First-principles data

Crystal & Space group & Case & Functional & Result & experiment \\
\hline
HgCd4Te5 & R3m, rhombohedral & - & AMSET (on r2SCAN's bands) & electron mobility (μ_e) of the cell's absorber 1163.9 cm²/(V s); hole mobility in the cell 69.5 cm²/(V s) & - \\
AgVAs2S6 & P1 & - & G₀W₀@HSE06 & smallest same-spin direct gap from G0W0 on top of HSE06 2.07 eV; CBM spin splitting ΔE_CBM (G₀W₀/HSE06) 0.54 eV; E_g (G0W0/HSE06) 1.98 eV; VBM exchange splitting ΔE_ex (G₀W₀/HSE06) 0.12 eV & - \\
Heusler Ni2TaGa & - & (110) surface plane, nonmagnetic calculation & r2SCAN & workfunction 4.54 eV & - \\
Sc4AgAl3 & Pmmm & (112) surface & r2SCAN & workfunction 3.76 eV & - \\
Ba2CaSi4B2O14 & I-42m, tetragonal & - & r2SCAN & mass per unit volume 3.62 g cm⁻³; decomposition energy ΔE_d (compound minus competing phases) -13 meV atom⁻¹; E_coh per atom 6.47 eV atom⁻¹ & - \\
NaAu3O4 & Pm-3n, cubic & - & r2SCAN & incompressibility 161 GPa & - \\
CaNi3Zn2 & Cmmm, orthorhombic & (041) surface plane, nonmagnetic calculation & r2SCAN & surface energy γ 1.50 J/m² & - \\
FeAlSi2 & Cmce & - & r2SCAN & V/N 12.8 Å³/atom & - \\
Ca4ZrN4 & P-1, triclinic & - & r2SCAN+rVV10 & formation energy per atom -1.37 eV atom⁻¹ & - \\
Zn2SnSiP4 & I-4 & - & r2SCAN & G-modulus 50 GPa; Young's modulus 125 GPa & - \\
MgCo2O4 & Fd-3m & - & r2SCAN & formation energy per atom -1.84 eV atom⁻¹ & - \\
hexagonal Mn3Sn & - & - & PBEsol+DMFT at 600 K with a fixed double counting, paramagnetic & DMFT gap in the paramagnetic phase 0.0 eV; maximum DMFT instantaneous local moment √⟨m_z²⟩ 3.62 μ_B; largest long-time local moment (z component, paramagnetic DMFT) 3.50 μ_B & band gap = 0 eV (a metal, no gap) \\
Gd3RuO7 & Cmc2_1, orthorhombic & - & HSE06 & V/N 13.2 Å³/atom & Gd3RuO7 (Cmcm): volume = 13.11 Å³/atom (diffraction) \\
Li2MgGeO4 & Pmn21 & - & r2SCAN & G-modulus 47 GPa; Young's modulus 120 GPa & - \\
orthorhombic BaBr2 & - & - & r2SCAN+rVV10 & mass per unit volume 4.90 g cm⁻³; decomposition energy ΔE_d (compound minus competing phases) -833 meV atom⁻¹; E_coh per atom 4.29 eV atom⁻¹ & density = 4.781 g/cm³ (orthorhombic, 298 K), cohesive energy = 4.04 eV per atom (heats of formation) \\
YAl3N4 & Cm & - & r2SCAN & incompressibility 168 GPa & - \\